Calculated properties

With PBEsol, we obtain for Pt4NbW3 in I4/mmm a volume of 15.3 Å³ per atom. Calculations on CaMnAgGe2 in F222 with r2SCAN yield a volume of 19.8 Å³ per atom. Calculations on 3R-copper(I) aluminate with PBEsol yield a volume of 9.9 Å³ per atom. In experiments on it, the volume is 10.04 Å³/atom (diffraction). With r2SCAN, we obtain for 4H-germanium in P63/mmc (+1.2% biaxial strain in the (11-20) plane) a volume of 23.2 Å³ per atom. Experiment gives unstrained Ge (Fd-3m) a volume of 22.64 Å³/atom (298 K, diffraction). Calculations on CdZn3Te4 in P-4m2 (+1.6% biaxial strain in the (001) plane) with r2SCAN yield a volume of 30.5 Å³ per atom. Calculations on AgCuHgSnS4 in I-4 with B3PW91 yield a volume of 23.2 Å³ per atom. With rVV10, we obtain for SnGeS3 in R-3 a volume of 23.8 Å³ per atom. As measured, SnGeS3 (P21/c) has a volume of 24.47 Å³/atom (diffraction). Calculations on CdZn2S2Se in C222 (+1.5% biaxial strain in the (001) plane) with PET-MAD-S 1.6 (machine-learned potential) yield a volume of 20.5 Å³ per atom. Calculations on Sc2PdPtZn in Cm with SOGGA yield a volume of 17.5 Å³ per atom. With Tersoff (force field), we obtain for SiC (carborundum) in Imm2 (+0.8% biaxial strain in the (100) plane) a volume of 10.6 Å³ per atom. As measured, unstrained SiC (R3m) has a volume of 10.35 Å³/atom (diffraction). Calculations on HfMnRuRh in F-43m with r2SCAN yield a volume of 15.4 Å³ per atom. Calculations on AgCuZnSiTe4 in I-4 with LDA yield a volume of 26.8 Å³ per atom. Calculations on LuTa2Ru3 in P4/mmm with HISS yield a volume of 16.3 Å³ per atom. Calculations on anatase TiO2 in I41/amd with PBEsol+U yield a volume of 11.6 Å³ per atom. In the lab, it shows a volume of 11.37 Å³/atom (298 K, diffraction). Calculations on Zr2TiRh3 in P4/mmm with r2SCAN+SOC yield a volume of 16.6 Å³ per atom. With HSE06+D3, we obtain for SbSeBr (antimony selenide bromide) in P3m1 a volume of 30.3 Å³ per atom.